Simulation summary

PET-OMAD-S (machine-learned potential) gives zincblende tin carbide (#216) a Voigt–Reuss–Hill shear modulus of 80.37 GPa, a VRH-averaged elastic modulus E of 199.4 GPa, an elastic stiffness constant C11 of 198.8 GPa, an elastic stiffness constant C12 of 92.61 GPa, an elastic stiffness constant C44 of 106.1 GPa and a ν (Hill average) of 0.240.

MACE-MPA-0 (machine-learned potential) gives fluorite cadmium(II) fluoride (#225) a Voigt–Reuss–Hill shear modulus of 23.21 GPa, a VRH-averaged elastic modulus E of 63.96 GPa, an elastic stiffness constant C11 of 149.9 GPa, an elastic stiffness constant C12 of 55.99 GPa, an elastic stiffness constant C44 of 13.88 GPa and a ν (Hill average) of 0.378. In the lab, CdF2 (Fm-3m) shows a shear modulus of 33 GPa, a C11 of 182.7 GPa (fluorite, single crystal, 300 K, ultrasonic), a C12 of 68 GPa (fluorite, single crystal, 300 K, ultrasonic), a C44 of 22 GPa (fluorite, single crystal, 295 K) and a Poisson's ratio of 0.36 (fluorite, 295 K, Hill average of single-crystal constants, ultrasonic pulse).

DFT (PBEsol) predicts that alpha-cristobalite GeO2 (P41212) has a Voigt–Reuss–Hill shear modulus of 23.43 GPa, a VRH-averaged elastic modulus E of 49.23 GPa, an elastic stiffness constant C11 of 42.08 GPa, an elastic stiffness constant C12 of 1.91 GPa and an elastic stiffness constant C13 of 9.02 GPa. Experimentally, GeO2 (amorphous, vitreous) has a shear modulus of 18.9 GPa (77 K) and a Young's modulus of 43.3 GPa (298 K).

PET-OMat-S (machine-learned potential) predicts that Cd2ZnS2Se (#156) has a Voigt–Reuss–Hill shear modulus of 19.73 GPa, a VRH-averaged elastic modulus E of 52.58 GPa, an elastic stiffness constant C11 of 79.91 GPa, an elastic stiffness constant C12 of 36.99 GPa, an elastic stiffness constant C13 of 34.77 GPa and an elastic stiffness constant C33 of 98.84 GPa.

DFT-LDA gives rhombohedral tungsten disulphide a Voigt–Reuss–Hill shear modulus of 54.40 GPa, a VRH-averaged elastic modulus E of 130.6 GPa, an elastic stiffness constant C11 of 270.4 GPa, an elastic stiffness constant C12 of 62.17 GPa and an elastic stiffness constant C13 of 20.03 GPa. When WS2 (P63/mmc) is measured, the Young's modulus is 302.4 GPa (monolayer).

PET-OMAD-S+D3(BJ) (machine-learned potential) gives AgAlSSe (#160) a Voigt–Reuss–Hill shear modulus of 10.68 GPa, a VRH-averaged elastic modulus E of 30.39 GPa, an elastic stiffness constant C11 of 85.71 GPa, an elastic stiffness constant C12 of 59.14 GPa, an elastic stiffness constant C13 of 53.80 GPa and an elastic stiffness constant C33 of 82.63 GPa.

DFT (PBE) predicts that Y2InN3 (#164) has a Voigt–Reuss–Hill shear modulus of 86.55 GPa, a VRH-averaged elastic modulus E of 219.4 GPa, an elastic stiffness constant C11 of 304.5 GPa, an elastic stiffness constant C12 of 96.12 GPa and an elastic stiffness constant C13 of 80.20 GPa.

MACE-MPA-0 (machine-learned potential) gives CoAuTl2Al2 (R-3m) a Voigt–Reuss–Hill shear modulus of 23.21 GPa, a VRH-averaged elastic modulus E of 59.15 GPa, an elastic stiffness constant C11 of 85.97 GPa, an elastic stiffness constant C12 of 21.75 GPa, an elastic stiffness constant C13 of 28.65 GPa and an elastic stiffness constant C33 of 64.79 GPa.

PET-OMat-S (machine-learned potential) gives Pt3NiGeSi3 (#6) a Voigt–Reuss–Hill shear modulus of 59.15 GPa, a VRH-averaged elastic modulus E of 158.1 GPa, a ν (Hill average) of 0.336, an aggregate compressional wave velocity V_P of 4.639 km/s, a polycrystalline transverse sound velocity of 2.304 km/s and a Debye temperature (elastic) of 312.7 K.

SevenNet-l3i5 (machine-learned potential) gives CoCuAl2 (#123) (remark: doubtful: it relaxed to a cell whose proportions differ from the given one's by over 8%) a Voigt–Reuss–Hill shear modulus of 52.49 GPa, a VRH-averaged elastic modulus E of 141.2 GPa, an elastic stiffness constant C11 of 223.7 GPa, an elastic stiffness constant C12 of 125.7 GPa, an elastic stiffness constant C13 of 134.9 GPa and an elastic stiffness constant C33 of 158.5 GPa.

CHGNet 0.3.0 (machine-learned potential) predicts that Pd (Fm-3m) has a Voigt–Reuss–Hill shear modulus of 30.60 GPa, a VRH-averaged elastic modulus E of 86.33 GPa, an elastic stiffness constant C11 of 182.9 GPa, an elastic stiffness constant C12 of 150.3 GPa, an elastic stiffness constant C44 of 46.56 GPa and a ν (Hill average) of 0.411. In experiments on it, the shear modulus is 48 GPa (fcc, 293 K), the Young's modulus is 117 GPa (fcc), the C11 is 234 GPa, the C12 is 176 GPa (single crystal, 300 K), the C44 is 70.8 GPa (fcc, single crystal) and the Poisson's ratio is 0.39 (polycrystal, 295 K).

MACE-MPA-0 (machine-learned potential) gives Cu3In2GaO6 (C2/m) a Voigt–Reuss–Hill shear modulus of 41.07 GPa, a VRH-averaged elastic modulus E of 110.8 GPa, a ν (Hill average) of 0.349, an aggregate compressional wave velocity V_P of 5.402 km/s, a polycrystalline transverse sound velocity of 2.603 km/s and a Debye temperature (elastic) of 366.9 K.

EAM (force field) predicts that Fe2PtNi (#139) has a Voigt–Reuss–Hill shear modulus of 45.19 GPa, a VRH-averaged elastic modulus E of 124.7 GPa, an elastic stiffness constant C11 of 187.0 GPa, an elastic stiffness constant C12 of 164.1 GPa, an elastic stiffness constant C13 of 162.4 GPa and an elastic stiffness constant C33 of 213.8 GPa.

SCAN gives rock-salt LiBr (Fm-3m) a Voigt–Reuss–Hill shear modulus of 19.17 GPa, a VRH-averaged elastic modulus E of 47.08 GPa, an elastic stiffness constant C11 of 51.07 GPa, an elastic stiffness constant C12 of 17.71 GPa and an elastic stiffness constant C44 of 21.04 GPa. As measured, it has a shear modulus of 15.02 GPa (NaCl structure, polycrystal, 298 K, Voigt-Reuss-Hill average of single-crystal constants, from single-crystal elastic constants), a Young's modulus of 37.67 GPa (NaCl structure, polycrystal, 298 K, Voigt-Reuss-Hill average of single-crystal constants, from single-crystal elastic constants), a C11 of 39.37 GPa (NaCl structure, single crystal, 298 K, adiabatic, ultrasonic), a C12 of 18.8 GPa (rock salt, single crystal) and a C44 of 19.1 GPa (rock salt, single crystal).

Stillinger-Weber (force field) gives Cd5S3Se2 (#119) a Voigt–Reuss–Hill shear modulus of 36.92 GPa, a VRH-averaged elastic modulus E of 91.36 GPa, an elastic stiffness constant C11 of 109.8 GPa, an elastic stiffness constant C12 of 26.47 GPa, an elastic stiffness constant C13 of 37.47 GPa and an elastic stiffness constant C33 of 98.99 GPa.

PET-OMAD-S+D3(BJ) (machine-learned potential) gives GeHf5N8 (#6) a Voigt–Reuss–Hill shear modulus of 47.70 GPa, a VRH-averaged elastic modulus E of 128.8 GPa, a ν (Hill average) of 0.350, an aggregate compressional wave velocity V_P of 4.897 km/s, a polycrystalline transverse sound velocity of 2.350 km/s and a Debye temperature (elastic) of 320.5 K.

DFT-LDA gives rocksalt tin(II) sulfide (#225) a Voigt–Reuss–Hill shear modulus of 33.00 GPa, a VRH-averaged elastic modulus E of 84.68 GPa, an elastic stiffness constant C11 of 164.7 GPa, an elastic stiffness constant C12 of 15.18 GPa, an elastic stiffness constant C44 of 17.70 GPa and a ν (Hill average) of 0.283. As measured, SnS (Pnma) has a shear modulus of 23.1 GPa (at room temperature, from the speeds of sound, on a sintered polycrystal), a Young's modulus of 39.6 GPa (ultrasonic pulse echo) and a Poisson's ratio of 0.37 (ultrasonic pulse echo).

MEAM (force field) gives α-chromium metal a Voigt–Reuss–Hill shear modulus of 124.3 GPa, a VRH-averaged elastic modulus E of 306.6 GPa, an elastic stiffness constant C11 of 344.1 GPa, an elastic stiffness constant C12 of 115.1 GPa and an elastic stiffness constant C44 of 131.3 GPa. Experimentally, it has a shear modulus of 115 GPa (bcc, polycrystal), a Young's modulus of 279 GPa (300 K, bulk), a C11 of 339.8 GPa (bcc, 298 K), a C12 of 66 GPa (single crystal) and a C44 of 100.7 GPa (bcc, 300 K).

PET-MAD-S 1.6 (machine-learned potential) gives TaNbP2 (#44) a Voigt–Reuss–Hill shear modulus of 115.0 GPa, a VRH-averaged elastic modulus E of 282.6 GPa, a ν (Hill average) of 0.229, an aggregate compressional wave velocity V_P of 6.104 km/s, a polycrystalline transverse sound velocity of 3.618 km/s and a Debye temperature (elastic) of 474.7 K.

DFT (PBEsol) predicts that AlN (Fm-3m) has a Voigt–Reuss–Hill shear modulus of 227.2 GPa, a VRH-averaged elastic modulus E of 529.0 GPa, an elastic stiffness constant C11 of 453.2 GPa, an elastic stiffness constant C12 of 167.2 GPa and an elastic stiffness constant C44 of 310.0 GPa. Experimentally, AlN (P63mc) has a shear modulus of 137 GPa (ceramic, 298 K, hot-pressed). Experimentally, AlN (phase not stated) has a Young's modulus of 310 GPa (ceramic, liquid-phase sintered).

DFT-LDA gives PbS (lead sulphide) (#194) (NiAs-type input structure) a Voigt–Reuss–Hill shear modulus of 27.29 GPa, a VRH-averaged elastic modulus E of 71.41 GPa, an E − E_rocksalt of 68.31 meV/atom, a ν (Hill average) of 0.308, an aggregate compressional wave velocity V_P of 3.530 km/s and a polycrystalline transverse sound velocity of 1.859 km/s. Measurements on PbS (Fm-3m) find a Young's modulus of 70.2 GPa (300 K, ultrasonic pulse-echo) and a transverse speed of sound of 1900 m/s, or 1.9 km/s (300 K, ultrasonic pulse-echo). Measurements on PbS (NaCl type, Fm-3m) find a longitudinal speed of sound of 3460 m/s, or 3.46 km/s. Measurements on PbS (galena, Fm-3m) find a shear modulus of 31.9 GPa (298 K, isotropic average). Measurements on PbS (rock salt, Fm-3m) find a Poisson's ratio of 0.28 (ultrasonic sound velocity).

MACE-MPA-0 (machine-learned potential) gives BaCaNb2O6 (#123) a Voigt–Reuss–Hill shear modulus of 63.40 GPa, a VRH-averaged elastic modulus E of 169.2 GPa, an elastic stiffness constant C11 of 321.1 GPa, an elastic stiffness constant C12 of 102.2 GPa, an elastic stiffness constant C13 of 90.33 GPa and an elastic stiffness constant C33 of 321.3 GPa.

MACE-MPA-0 (machine-learned potential) gives Sc2GaN3 (Immm) (on the lattice of Sc2InN3) a Voigt–Reuss–Hill shear modulus of 65.52 GPa and a VRH-averaged elastic modulus E of 165.7 GPa.

DFT (PBE) gives zincblende indium bismuthide a Voigt–Reuss–Hill shear modulus of 13.33 GPa, a VRH-averaged elastic modulus E of 34.89 GPa, a total-energy difference E − E_P4/nmm of 11.45 meV/atom, a ν (Hill average) of 0.308, an aggregate compressional wave velocity V_P of 2.685 km/s and a polycrystalline transverse sound velocity of 1.413 km/s.